formula; symmetry; system; functional; remark; result; experimental value
WTi2VO8; Pmmm; -1.5% uniaxial strain along [100]; PBEsol; -; calculated bandgap 0.0 eV; -
barium iron niobium oxide Ba2FeNbO6; I4/mmm, No. 139; -; RPBE; -; net spin moment 0.5 μB/atom; -
tantalum molybdenum telluride Ta3MoTe8; P-6m2, No. 187; -; PET-OMat-S (machine-learned potential); doubtful: it includes the strain energy of another functional's geometry; formation enthalpy -0.3 eV per atom; -
cubic MnTi2O4; -; +2% uniaxial strain parallel to [001]; PBEsol; -; "mass density 4.686 g/cm^3; mean NN distance 1.996 angstrom; shortest Mn–X distance (X in the first shell) 1.979 angstrom; longest center-to-vertex distance in the Mn coordination polyhedron 1.979 angstrom; mean transverse normal strain -0.824 %"; unstrained MnTi2O4 (spinel, Fd-3m): density = 4.37 g/cm³ (pycnometry)
Ag3In2Sn intermetallic; P4/mmm, No. 123; +2.25% uniaxial strain parallel to [100]; r2SCAN; -; average volume per atom 21 Å³/atom; -
B1 RbF; -; -; PBE+D4; -; average volume per atom 23 Å³/atom; volume = 22.43 Å³/atom (diffraction)
cubic BaTiO3; -; initial space group: Pm-3m; GW (G0W0 from PBE); -; calculated bandgap 3.0 eV; band gap = 3.41 eV (thermal gap from high-temperature equilibrium conductivity (above 600 C), conductivity minimum vs PO2)
SiO2; I41/amd; -; PBE; -; calculated bandgap 5.8 eV; SiO2 (amorphous): band gap = 9.1 eV
Si5Ge3; P-43m, No. 215; -; PBEsol; -; "a-axis length 5.512 angstrom; mass density 3.553 g/cm^3; mean NN distance 2.375 angstrom; shortest Ge–X distance (X in the first shell) 2.395 angstrom; longest center-to-vertex distance in the Ge coordination polyhedron 2.395 angstrom"; -
Ge3Si3P4As2; -; 2D sheet, +4% in-plane biaxial strain; HSE06@PBE; doubtful; EA 3.8 eV; -
MnFe2 intermetallic; Fmmm, No. 69; (001) biaxial strain, ε∥ = -4.5%, ε⊥ = 0; r2SCAN; -; "electronic DOS in a window of about ±0.2 eV centered on the Fermi energy 0.837 states/eV per atom; mean magnitude of the group velocity on the Fermi surface 3.691 10⁵ m/s; spin polarisation near the Fermi level 49.14 %; largest on-site spin moment 2.229 Bohr magnetons"; -
manganese nickel nitride Mn3NiN; P-4m2, No. 115; (001) biaxial strain, ε∥ = +2.4%, ε⊥ = 0; PBEsol; -; net spin moment 0.0 μB/atom; -
Ni4As3Bi; Pmm2; -1.5% uniaxial strain along [100]; MACE-MPA-0 (machine-learned potential); -; average volume per atom 16 Å³/atom; -
bismuth indium oxide BiIn3O6; R3, No. 146; (0001) biaxial strain, ε = +2%; LDA; -; "hole eff. mass (directional harmonic avg.) 2.297 m0; E_strained − E_unstrained 9.139 meV/atom; average in-plane normal stress (+ tensile, − compressive) 5.504 GPa"; -
bismuth chloride BiCl3; C2/m, No. 12; -; PBE+D3(BJ); -; average volume per atom 31 Å³/atom; BiCl3 (Pna21): volume = 27.58 Å³/atom (diffraction)
strontium titanium oxide SrTiO3; P4mm, No. 99; under 6 GPa; PBEsol; -; "lowest zone-center optical phonon frequency (negative if imaginary) 87.25 cm⁻¹; orientationally averaged electronic relative permittivity εr,∞ 6.307; direction-averaged n(0) 2.511; birefringence Δn (ne − no) 0.000"; "SrTiO3 (Pm-3m) at ambient pressure: refractive index = 2.409 (single crystal, at 589 nm); SrTiO3 (perovskite, Pm-3m) at ambient pressure: electronic permittivity = 5.2; SrTiO3 (phase not stated) at ambient pressure: size of the birefringence = 0.0024 (single crystal, fully 18O-substituted, approximate low-temperature maximum, under 1.40 kV/cm along [110], rotating analyzer)"
cubic LaH3; -; -1% uniaxial strain parallel to [110]; revPBE; -; lowest zone-center optical phonon frequency (negative if imaginary) 253.3 cm⁻¹; -
fluorite-type LuH2; Fm-3m, No. 225; -; PET-MAD-S 1.6 (machine-learned potential); -; lowest zone-center optical phonon frequency (negative if imaginary) 1089 cm⁻¹; -
HfSi2C3; Cmc21, No. 36; -; PET-OMAD-S (machine-learned potential); -; B0 192 GPa; -
PbSiGe2; R3m, No. 160; cell parameters taken from SnSiGe2; PBEsol; -; electronic DOS in a window of about ±0.2 eV centered on the Fermi energy 0.143 states/eV per atom; -
titanium oxide TiO2; Fd-3m, No. 227; -; LDA; -; average volume per atom 24 Å³/atom; TiO2 (P42/mnm): volume = 10.41 Å³/atom (diffraction)
GeBiInSe4; I-4m2, No. 119; -; PBEsol; -; formation enthalpy -0.3 eV per atom; -
Nb4AsP3; C2, No. 5; under uniaxial strain of -3% in the [010] direction, other dimensions fixed; MACE-MPA-0 (machine-learned potential); -; "E_strained − E_unstrained 14.01 meV/atom; uniaxial stress (+ tensile, − compressive) -9.750 GPa"; -
tungsten arsenide WAs2; C2/m, No. 12; +3% uniaxial strain parallel to [100]; PBE; -; "a-axis length 9.446 angstrom; b lattice parameter 3.331 angstrom; unit-cell edge length c 7.751 angstrom; mass density 10.47 g/cm^3; mean NN distance 2.601 angstrom; shortest As–X distance (X in the first shell) 2.542 angstrom"; WAs2 (C2/m): a = 9.085, b = 3.318, c = 7.69 Å (powder, X-ray diffraction, on the paper's own axes)